Calculated properties

HSE06@PBE gives a two-dimensional (2D) nanosheet of Hg3B2O6 [R-3c] (2-layer-thick film) an ionization potential (IP) of 7.91 eV.

PBEsol gives a sheet of Bi5SbSe9 (remark: doubtful: the cell and its end members may not have kept one structure) a mixing energy relative to isostructural Bi2Se3 and Sb2Se3 sheets of -0.387 meV per atom.

r2SCAN predicts that Zn3Se2S [Imm2] has a D_calc of 4.943 g cm⁻³, a mean nearest-neighbor separation of 2.375 Å, an a-axis length of 3.941 Å, a b of 11.83 Å, a c lattice constant of 5.567 Å and a mean Se–neighbor distance (4 nearest neighbors) of 2.447 Å.

PET-OMAD-S (machine-learned potential) predicts that ScAlN2 [Cm] has a volume of 11.7 Å³ per atom.

r2SCAN+D3(BJ) gives a two-dimensional (2D) nanosheet of SnSTe [P3m1] (1 ML) (remark: doubtful) an electron work function of 4.97 eV.

When Ni (Fm-3m) is measured, the mean surface energy is 1.86 J/m². PBE predicts that the (11-20) surface of hcp Ni [P63/mmc] (6.2 Å film) has a surface energy per unit area of 2.19 J/m2.

In experiments on bulk Na2Zn2S3 (C2/c), the band gap is 3.6 eV (powder, diffuse reflectance). HSE06@PBE gives the (010) face of Na2Zn2S3 [P2_1/c] (3.5 Å thick film) a theoretical smallest direct gap of 3.647 eV.

In the lab, WC (P-6m2) shows a work function of 4.3 eV. LDA gives the (10-10) face of tungsten carbide [P6_3/mmc] (12.6 Å thick film) an electron work function of 4.97 eV.

PBEsol gives Tl2AlInSe4 [I-42m] a formation energy of -0.59 eV per atom.

PBEsol gives the (010) surface of MoPt2 [Immm] (3.9 Å film) a mean nearest-neighbor separation of 2.633 Å, a height difference between the highest and lowest nuclei in the film of 2.674 Å and a minimum distance between any two atoms of 2.633 Å.

Experimentally, bulk GaS (hexagonal, P63/mmc) has a smallest direct gap of 3.05 eV. PBE0@PBE gives a sheet of β-GaS [P63/mmc] (3 layers) a theoretical smallest direct gap of 3.589 eV.

SCAN gives SrCaCrReO6 [F-43m] (remark: doubtful) a net magnetization of 0.10 μB per atom.

r2SCAN gives Mn substituting for Zn (site 4 of 4) in CdZn2O3 [Cm] (25% Mn) a total spin magnetic moment of the cell of 4.959 Bohr magnetons and a largest single-site spin moment (m_max) of 4.392 Bohr magnetons.

r2SCAN predicts that neutral antisite Bi on the Co sublattice in half-Heusler ZrCoBi (supercell of 24 atoms) (remark: doubtful: the moment doesn't fit the electron count, so bands are partly filled on this k-mesh) has a theoretical energy separation between the highest filled and lowest empty states of 0.000 eV.

r2SCAN predicts that an In-on-Sn substitution (site 3 of 4) in SnGeSi [Pmm2] (25% In-doped) has an a-axis length of 4.039 Å, a b of 4.139 Å, a c lattice constant of 18.28 Å, an average distance from the dopant site to its 4 nearest neighbors of 2.755 Å and a relative variation of the volume per atom of -0.307 %.

WC predicts that the (110) face of Fe2PtNi3 [P4/mmm] (7.3 Å thick film) has a net magnetization of 1.32 μB per atom.

r2SCAN+rVV10 predicts that a two-dimensional (2D) nanosheet of 3R-tungsten disulfide (1 ML) has a CBM effective mass of 0.30 m_e.

GW (G₀W₀@PBE) predicts that W3MoS5Te3 [Pm] has a theoretical E_gap of 1.13 eV.

r2SCAN predicts that AuCo3Sn4 [P2/m] (remark: doubtful: it includes the strain energy of another functional's geometry) has a formation energy of 0.04 eV per atom.

PBEsol gives a film with its surfaces parallel to the (001) planes of titanium disilicide (approximately 8 Å thick) a near-Fermi-level density of states (DOS, window half-width ≈ 0.2 eV) of 0.744 states/eV per atom.

PET-OMat-S (machine-learned potential) predicts that NiAuIn2 [C2/m] has a compression modulus of 88 GPa.

Experimentally, Fe (Im-3m) has a bulk modulus of 168 GPa (α, 300 K). PBE predicts that ferrite (iron) has a compression modulus of 189 GPa.

PET-MAD-S 1.6 (machine-learned potential) predicts that the (10-10) face of La3ScIn2 [P-3m1] (4.8 Å thick film) has a surface energy per unit area of 0.95 J/m2.

SevenNet-0 (machine-learned potential) gives a Ga-on-Cd substitution in KCdSb [P4/nmm] (1/8 substitution) a ΔE_sub of 0.17 eV.